With optPBE-vdW, we obtain for La3RuSn (space group #221) a computed band gap of 0.00 eV.

Calculations on O (space group #63) with HSE06+D3 yield a computed band gap of 2.27 eV.

Calculations on MoSbF6 (space group R-3) with MGGAC yield a computed band gap of 2.73 eV.

With DFT-HSE06, we obtain for Rh4CuNiAl6 (space group #12) a computed band gap of 0.00 eV.

With LAK, we obtain for Ti2V2C3 (space group #160) ((0001)-plane biaxial strain: -2%) a computed band gap of 0.00 eV.

With DFT-HSE06, we obtain for K2Li4SbAs (space group #25) ((001)-plane biaxial strain: +2.25%) a computed band gap of 1.35 eV.

With DFT-HSE06, we obtain for CaGe2O5 (space group P-1) (-1.5% biaxial strain in the (001) plane) a computed band gap of 4.80 eV.

Calculations on CV2 (space group #164) ((11-20)-plane biaxial strain: -2%) with AM05 yield a computed band gap of 0.00 eV. Experiment gives unstrained VC0.5 (alloy, orthorhombic, Pbcn) a band gap of 0 eV (a metal, no gap).

Calculations on Ti6C3S2 (space group #12) ((100)-plane biaxial strain: -2%) with DFT-HSE06 yield a computed band gap of 0.00 eV.

With HISS, we obtain for C17Fe5PdO16 (space group P-1) a computed band gap of 2.69 eV.

Calculations on Pb3SnSe4 (space group #12) (under 3 GPa) with vdW-DF-cx (remark: doubtful: the gap is so narrow that the bands may be crossed or inverted) yield a computed band gap of 0.04 eV.

Calculations on TiSiO4 (space group #88) with DFT-HSE06 yield a computed band gap of 4.16 eV.

Calculations on Hf3TiTa4Si4 (space group #38) (-1% axial strain in the [010] direction) with DFT-HSE06 yield a computed band gap of 0.00 eV.

Calculations on Sr2CuPd3P4 (space group P-4m2) (+3% biaxial strain in the (001) plane) with DFT-HSE06 yield a computed band gap of 0.00 eV.

Calculations on C2H6Cl5SeTa (space group #36) ((001)-plane biaxial strain: +2%) with rVV10 yield a computed band gap of 2.13 eV.

With rVV10, we obtain for C4H6N4O3Se2 (space group #2) a computed band gap of 2.98 eV.

Calculations on RhAlCu2 (space group #25) ((001)-plane biaxial strain: -2%) with DFT-HSE06 yield a computed band gap of 0.00 eV.

With DFT-HSE06, we obtain for Cd4HgSTe4 (space group #160) a computed band gap of 0.72 eV.

Calculations on NbW3S7Se (space group #156) with r²SCAN+D3(BJ) yield a computed band gap of 0.00 eV.

With SOGGA, we obtain for SnO (space group #186) (constrained to the PbO lattice) a computed band gap of 1.20 eV. Experimentally, unstrained SnO (P4/nmm) has a band gap of 0.7 eV.

With DFT-r2SCAN, we obtain for TiRuIr2Si5 (space group #156) a computed band gap of 0.00 eV.

Calculations on SeOCl2 (space group #11) with HSE06+D3(BJ) yield a computed band gap of 4.04 eV.

Calculations on 3R-ScCuO2 ((11-20)-plane biaxial strain: +4.5%) with DD-PBE0 yield a computed band gap of 3.45 eV. As measured, unstrained ScCuO2 (3-layer polytype, R-3m) has an optical gap of 3.88 eV (powder, UV-vis absorption spectra).

With DFT-HSE06, we obtain for CoNi3Se4 (space group #215) ((110)-plane biaxial strain: -1%) (remark: doubtful) a computed band gap of 0.00 eV.

With MVS, we obtain for Sc2FeAlC (space group P4/mmm) (at 6 GPa) a computed band gap of 0.00 eV.

With DFT-HSE06, we obtain for Nb8Ni3Ru (space group #12) a computed band gap of 0.00 eV.

Calculations on Kr (space group #229) with HSE06+D3 yield a computed band gap of 8.64 eV. Experimentally, Kr (solid) has a band gap of 11.6 eV (ionization to conduction band bottom).

Calculations on Fe5Ru4Si3 (space group #44) (constrained to the Fe5Co4Si3 lattice) with DFT-HSE06 yield a computed band gap of 0.00 eV.

Calculations on TiFe6Ge4Si2 (space group #191) (+3% axial strain in the [1-100] direction) with DFT-PBEsol (remark: doubtful) yield a computed band gap of 0.00 eV.

Calculations on Ba4AgAuO6 (space group #63) with DFT-HSE06 yield a computed band gap of 2.99 eV.

With DFT-HSE06, we obtain for CsKCa2Sb2 (space group P4mm) (on the lattice of CsKCa2Bi2) a computed band gap of 1.91 eV.

Calculations on C5H5NO (space group #92) with HSE06+D3 yield a computed band gap of 4.36 eV.